First-principles data

Within r2SCAN, monoclinic Cd3Si2Y2 (C2/m) is found to have a V/N of 21.5 Å³ per atom.

antiferroelectric lead zirconium oxide (biaxially strained by +2% in the (001) plane) was studied in PET-OMat-S (machine-learned potential), where its V/N equals 15.1 Å³ per atom. As measured, unstrained PbZrO3 (Pbam) has a volume of 14.27 Å³/atom (100 K, diffraction).

Within PBEsol, trigonal Cd2SSe2Sn (P-3m1) is found to have a V/N of 22.7 Å³ per atom.

tetragonal MgO10 (P4/mmm) was studied in r²SCAN+D3(BJ), where its V/N equals 10.4 Å³ per atom.

shandite-type Pb2Rh3S2 (biaxially strained by -0.8% in the (0001) plane) was studied in PBEsol, where its V/N equals 18.3 Å³ per atom.

Within PBEsol, tetragonal Bi3Cu4K (P4/mmm) is found to have a V/N of 22.3 Å³ per atom.

Within HSE06, monoclinic Hf4Ni2PdPtSi4 (Pm) is found to have a V/N of 17.2 Å³ per atom.

hexagonal CaNiO3 (P63mc) was studied in PBEsol, where its V/N equals 11.1 Å³ per atom.